| formula | space group | system | experiment | functional | result |
|---|---|---|---|---|---|
| tetragonal Al2CuNi | P4/mmm | +2% uniaxial strain along [001] | - | GGA-PBEsol | computed band-gap energy 0.00 eV |
| tetragonal ZnGeSi2N4 | I-4 | - | - | GGA-PBEsol | V/N 11.2 Å³ per atom |
| hexagonal Mo3C2 | P63/mmc | - | - | r²SCAN | density of states N(E) averaged over approximately E_F ± 0.2 eV 0.575 states/eV per atom |
| rhombohedral Fe2BiTiO6 | R3 | - | - | GGA-PBE | density of states N(E) averaged over approximately E_F ± 0.2 eV 0.746 states/eV per atom; spin polarisation near the Fermi level 23.21 %; maximum atom-resolved spin moment 3.624 μ_B |
| CsMgF3 | Pm-3m | on the lattice of RbMgF3 | - | PBE+D3(BJ) | CBM effective mass 0.43 mₑ |
| orthorhombic ordered Sn0.75Ge0.25O2 | Immm | - | - | GGA-PBE | V/N 11.8 Å³ per atom |
| hexagonal ordered Nb0.8Ta0.2N | P-6m2 | +2% uniaxial strain along [0001], other dimensions held | - | GGA-PBEsol | nearest-neighbor distance averaged over all atoms 2.232 Å; minimum first-shell coordination distance d_min of N 2.230 Å; distance from nitrogen to the furthest atom in its first coordination sphere 2.241 Å |
| Ba3Ti2ZrO9 | Amm2 | - | - | SevenNet-l3i5 (machine-learned potential) | V/N 14.0 Å³ per atom |
| Cu2PbSnS5 | P3m1 | - | - | rev-vdW-DF2 | V/N 19.4 Å³ per atom |
| orthorhombic PbCs2O3 | Cmcm | - | - | HSE06@PBE | computed minimum direct energy gap 3.003 eV |
| tetragonal Hg4CsAs3 | P4/mmm | - | - | DFT-LDA | density of states N(E) averaged over approximately E_F ± 0.2 eV 0.384 states/eV per atom |
| hexagonal boron nitride (BN) | P-6m2 | +2.25% shear strain between [1-100] and [0001] | BN (hexagonal (layered), P63/mmc): smallest direct gap = 6.42 eV (film, 300 K, photocurrent excitation spectroscopy) | DFT-LDA | computed minimum direct energy gap 4.324 eV |
| antiperovskite SnCo3C | - | +2.4% biaxial strain in the (001) plane, other dimensions held | - | GGA-PBE | nearest-neighbor distance averaged over all atoms 2.105 Å; minimum first-shell coordination distance d_min of Co 1.921 Å; distance from cobalt to the furthest atom in its first coordination sphere 1.967 Å |
| rhombohedral Cr2Ti2ZrN5 | R3m | - | - | GGA-PBEsol | density of states N(E) averaged over approximately E_F ± 0.2 eV 0.365 states/eV per atom; spin polarisation near the Fermi level -16.39 %; maximum atom-resolved spin moment 2.220 μ_B |
| GaSc3O6 | R3 | -0.5% biaxial strain in the (0001) plane | - | r²SCAN | ε_zz (z normal to the (0001) plane) 0.459 % |
| ScGa2AlSe6 | R3 | - | - | r²SCAN | computed minimum direct energy gap 1.333 eV |